DFT results

Compound & Space group & System & Method & Remark & Result & experiment \\
\hline
HP-bismuth oxide & - & -1.6% biaxial strain in the (10-10) plane & DFT-r2SCAN & - & lattice constant c 5.990 Å; density 9.887 g/cm³; mean distance to the nearest neighbour 2.124 Å; shortest distance from Bi to its first shell of neighbours 2.117 Å; longest distance from Bi to its first shell of neighbours 2.435 Å; strain normal to the (10-10) plane 0.733 % & unstrained Bi2O3 (bismite, P21/c): density = 9200 kg/m³, or 9.2 g/cm³ (298 K) \\
Ru2IrNi2Al5 & P4mm & +1.5% uniaxial strain along [100] & DFT-r2SCAN & - & lattice constant c 14.34 Å; density 8.390 g/cm³; mean distance to the nearest neighbour 2.528 Å; shortest distance from Al to its first shell of neighbours 2.488 Å; longest distance from Al to its first shell of neighbours 3.033 Å; mean transverse strain -0.450 % & - \\
tetragonal diplatinum silicide & - & +1.2% biaxial strain in the (100) plane & DFT-r2SCAN & - & lattice constant c 6.036 Å; density 14.84 g/cm³; mean distance to the nearest neighbour 2.466 Å; shortest distance from Si to its first shell of neighbours 2.466 Å; longest distance from Si to its first shell of neighbours 2.496 Å; strain normal to the (100) plane -1.397 % & unstrained Pt2Si (tetragonal, I4/mmm): a = 3.933, c = 5.91 Å; unstrained Pt2Si (α, ZrH2 type, I4/mmm): density = 15.196 g/cm³ (at 34 at.% Si, X-ray density) \\
Al2AsSb & P3m1 & -1.2% biaxial strain in the (10-10) plane & DFT-PBEsol & - & lattice constant c 6.806 Å; density 4.064 g/cm³; mean distance to the nearest neighbour 2.504 Å; shortest distance from Sb to its first shell of neighbours 2.600 Å; longest distance from Sb to its first shell of neighbours 2.647 Å; strain normal to the (10-10) plane 0.837 % & - \\
Na2LaO6I & R-3 & +1% biaxial strain in the (11-20) plane & DFT-r2SCAN & - & lattice constant c 14.24 Å; density 4.835 g/cm³; mean distance to the nearest neighbour 2.034 Å; shortest distance from La to its first shell of neighbours 2.386 Å; longest distance from La to its first shell of neighbours 2.410 Å; strain normal to the (11-20) plane -0.733 % & - \\
AsN & Cm & - & rev-vdW-DF2 & doubtful & lattice constant c 9.093 Å & - \\
zinc oxide & - & -0.75% biaxial strain in the (10-10) plane & DFT-r2SCAN & - & lattice constant c 5.172 Å; density 5.758 g/cm³; mean distance to the nearest neighbour 1.966 Å; shortest distance from Zn to its first shell of neighbours 1.966 Å; longest distance from Zn to its first shell of neighbours 1.975 Å; strain normal to the (10-10) plane 0.869 % & unstrained ZnO (wurtzite, P63mc): a = 3.249, c = 5.207 Å (298 K, natural zincite); unstrained ZnO (zincite, P63mc): density = 5.68 g/cm³ (specific gravity) \\
platinum(II) sulfide & P4$_{2}$/mmc, no. 131 & +2% uniaxial strain along [100] & DFT-r2SCAN & - & lattice constant c 6.067 Å; density 9.985 g/cm³; mean distance to the nearest neighbour 2.324 Å; shortest distance from Pt to its first shell of neighbours 2.321 Å; longest distance from Pt to its first shell of neighbours 2.333 Å; mean transverse strain -0.407 % & unstrained PtS (P42/mmc): density = 10.04 g/cm³ (298 K); unstrained PtS (cooperite, P42/mmc): a = 3.47, c = 6.1 Å \\
Ag2TeI4 & I4/m & +0.8% biaxial strain in the (100) plane & DFT-HSE06 & - & lattice constant c 7.931 Å; density 5.001 g/cm³; mean distance to the nearest neighbour 2.897 Å; shortest distance from Ag to its first shell of neighbours 2.884 Å; longest distance from Ag to its first shell of neighbours 2.884 Å; strain normal to the (100) plane -0.100 % & - \\
CuO & P3m1 & - & DFT-r2SCAN & doubtful: two programs disagree under PBEsol & lattice constant c 15.89 Å & - \\
LiIrSe₂ (lithium iridium selenide) & R-3m & +3% biaxial strain in the (11-20) plane & DFT-r2SCAN & - & lattice constant c 18.75 Å; density 7.625 g/cm³; mean distance to the nearest neighbour 2.601 Å; shortest distance from Li to its first shell of neighbours 2.840 Å; longest distance from Li to its first shell of neighbours 2.933 Å; strain normal to the (11-20) plane -1.673 % & - \\
hexagonal iron germanide & P6/mmm, no. 191 & -1.5% biaxial strain in the (10-10) plane & DFT-r2SCAN & - & lattice constant c 4.048 Å; density 7.397 g/cm³; mean distance to the nearest neighbour 2.463 Å; shortest distance from Ge to its first shell of neighbours 2.456 Å; longest distance from Ge to its first shell of neighbours 2.498 Å; strain normal to the (10-10) plane 0.775 % & FeGe (hexagonal B35 (CoSn-type) kagome, undistorted 1x1x1, P6/mmm): a = 4.995, c = 4.053 Å (single crystal, 300 K, single-crystal X-ray diffraction) \\
NiAs-type MgTe & P63/mmc & +3% biaxial strain in the (11-20) plane & DFT-r2SCAN & - & lattice constant c 7.071 Å; density 4.607 g/cm³; mean distance to the nearest neighbour 2.989 Å; shortest distance from Te to its first shell of neighbours 2.989 Å; longest distance from Te to its first shell of neighbours 3.068 Å; strain normal to the (11-20) plane -1.961 % & unstrained MgTe (wurtzite, P63mc): density = 3.85 g/cm³ \\
10H-SiC & P3m1 & +0.5% biaxial strain in the (10-10) plane & DFT-r2SCAN & - & lattice constant c 25.31 Å; density 3.195 g/cm³; mean distance to the nearest neighbour 1.886 Å; shortest distance from Si to its first shell of neighbours 1.885 Å; longest distance from Si to its first shell of neighbours 1.902 Å; strain normal to the (10-10) plane -0.150 % & unstrained SiC (10H, P3m1): a = 3.08, c = 25.18 Å; unstrained SiC (4H, P63mc): density = 3.2 g/cm³ \\
10H-zinc sulfide & P6$_{3}$mc, no. 186 & -0.75% biaxial strain in the (11-20) plane & DFT-r2SCAN & - & lattice constant c 30.90 Å; density 4.170 g/cm³; mean distance to the nearest neighbour 2.324 Å; shortest distance from S to its first shell of neighbours 2.323 Å; longest distance from S to its first shell of neighbours 2.331 Å; strain normal to the (11-20) plane 0.633 % & unstrained ZnS (wurtzite 10H, P63mc): a = 3.824, c = 31.2 Å; unstrained ZnS (wurtzite, P63mc): density = 4088 kg/m³ (298 K) \\
CuAgB2S4 & I-4 & -1.2% biaxial strain in the (100) plane & DFT-HSE06 & - & lattice constant c 8.691 Å; density 4.441 g/cm³; mean distance to the nearest neighbour 2.052 Å; shortest distance from S to its first shell of neighbours 1.926 Å; longest distance from S to its first shell of neighbours 1.954 Å; strain normal to the (100) plane 1.235 % & - \\
211 MAX phase vanadium aluminum carbide & - & -3% uniaxial strain along [11-20] & DFT-r2SCAN & - & lattice constant c 13.22 Å; density 5.032 g/cm³; mean distance to the nearest neighbour 2.175 Å; shortest distance from C to its first shell of neighbours 1.993 Å; longest distance from C to its first shell of neighbours 2.017 Å; mean transverse strain 0.656 % & unstrained V2AlC (211 MAX phase, P63/mmc): density = 4.82 g/cm³ (theoretical density from lattice parameters); unstrained V2AlC (211 MAX, P63/mmc): c = 13.13 Å (powder) \\
HgCdC4N4S4 & I-4 & +3% uniaxial strain along [100] & DFT-r2SCAN & doubtful: two programs disagree under PBEsol & lattice constant c 4.175 Å; mean transverse strain -1.133 % & unstrained HgCdC4N4S4 (tetragonal, I-4): c = 4.22 Å \\
O1-nickel dioxide & P$\bar{3}$m1, no. 164 & - & HSE06+D3 & doubtful: two programs disagree under rVV10 & lattice constant c 4.586 Å & - \\
lithium zinc phosphate & I$\bar{4}$, no. 82 & +0.5% uniaxial strain along [100] & DFT-r2SCAN & - & lattice constant c 7.389 Å; density 3.361 g/cm³; mean distance to the nearest neighbour 1.666 Å; shortest distance from Li to its first shell of neighbours 1.988 Å; longest distance from Li to its first shell of neighbours 1.990 Å; mean transverse strain -0.166 % & - \\
RuSn$_{2}$ & I4/mcm, no. 140 & +1.6% biaxial strain in the (100) plane & DFT-r2SCAN & - & lattice constant c 5.859 Å; density 9.389 g/cm³; mean distance to the nearest neighbour 2.793 Å; shortest distance from Sn to its first shell of neighbours 2.793 Å; longest distance from Sn to its first shell of neighbours 3.629 Å; strain normal to the (100) plane -1.209 % & unstrained RuSn2 (I4/mcm): a = 6.389, c = 5.693 Å (diffraction) \\
ordered In$_{0.25}$Al$_{0.75}$As & I$\bar{4}$2m, no. 121 & - & DFT-HSE06 & doubtful: two programs disagree under PBEsol & lattice constant c 11.55 Å & - \\
BeCd2ZnS4 & R3m & +1.2% uniaxial strain along [11-20] & DFT-r2SCAN & - & lattice constant c 38.86 Å; density 4.201 g/cm³; mean distance to the nearest neighbour 2.322 Å; shortest distance from Be to its first shell of neighbours 2.063 Å; longest distance from Be to its first shell of neighbours 2.338 Å; mean transverse strain -0.382 % & - \\
NH4At & Imm2 & - & DFT-r2SCAN & doubtful: two programs disagree under PBEsol & lattice constant c 5.170 Å & - \\
ordered Mg$_{0.5}$Zn$_{0.5}$Se & R$\bar{3}$m, no. 166 & -3.6% biaxial strain in the (10-10) plane & DFT-r2SCAN & - & lattice constant c 18.00 Å; density 5.467 g/cm³; mean distance to the nearest neighbour 2.596 Å; shortest distance from Zn to its first shell of neighbours 2.570 Å; longest distance from Zn to its first shell of neighbours 2.784 Å; strain normal to the (10-10) plane 3.083 % & - \\
In$_{2}$CoNiSb$_{2}$ & R3m, no. 160 & -1% biaxial strain in the (10-10) plane & DFT-r2SCAN & - & lattice constant c 21.20 Å; density 8.418 g/cm³; mean distance to the nearest neighbour 2.640 Å; shortest distance from Co to its first shell of neighbours 2.619 Å; longest distance from Co to its first shell of neighbours 2.685 Å; strain normal to the (10-10) plane 0.972 % & - \\
Cu$_{3}$VS$_{3}$Se & R3m, no. 160 & +1.5% uniaxial strain along [11-20] & DFT-r2SCAN & - & lattice constant c 9.177 Å; density 4.300 g/cm³; mean distance to the nearest neighbour 2.247 Å; shortest distance from Cu to its first shell of neighbours 2.273 Å; longest distance from Cu to its first shell of neighbours 2.747 Å; mean transverse strain -0.398 % & - \\
chalcopyrite AgTlSe2 & I-42d & -0.75% biaxial strain in the (100) plane & DFT-r2SCAN & - & lattice constant c 12.18 Å; density 6.696 g/cm³; mean distance to the nearest neighbour 2.652 Å; shortest distance from Se to its first shell of neighbours 2.637 Å; longest distance from Se to its first shell of neighbours 2.693 Å; strain normal to the (100) plane 1.136 % & - \\
SrLu$_{2}$S$_{2}$H$_{4}$ & I4/mmm, no. 139 & +0.5% uniaxial strain along [100] & DFT-HSE06 & - & lattice constant c 18.81 Å; density 6.359 g/cm³; mean distance to the nearest neighbour 2.445 Å; shortest distance from Sr to its first shell of neighbours 2.404 Å; longest distance from Sr to its first shell of neighbours 2.411 Å; mean transverse strain -0.106 % & - \\
InAl2N3 & P3m1 & +2.25% biaxial strain in the (10-10) plane & DFT-r2SCAN & - & lattice constant c 16.29 Å; density 4.700 g/cm³; mean distance to the nearest neighbour 1.941 Å; shortest distance from In to its first shell of neighbours 2.095 Å; longest distance from In to its first shell of neighbours 2.227 Å; strain normal to the (10-10) plane -1.493 % & - \\
ordered KI$_{0.25}$Cl$_{0.25}$Br$_{0.5}$ & I$\bar{4}$, no. 82 & +2.25% biaxial strain in the (001) plane & DFT-PBEsol & doubtful & lattice constant c 13.46 Å & - \\
Li7TaO6 & R3 & -2.25% biaxial strain in the (11-20) plane & DFT-r2SCAN & - & lattice constant c 14.25 Å; density 4.334 g/cm³; mean distance to the nearest neighbour 1.892 Å; shortest distance from O to its first shell of neighbours 1.827 Å; longest distance from O to its first shell of neighbours 2.101 Å; strain normal to the (11-20) plane 1.956 % & - \\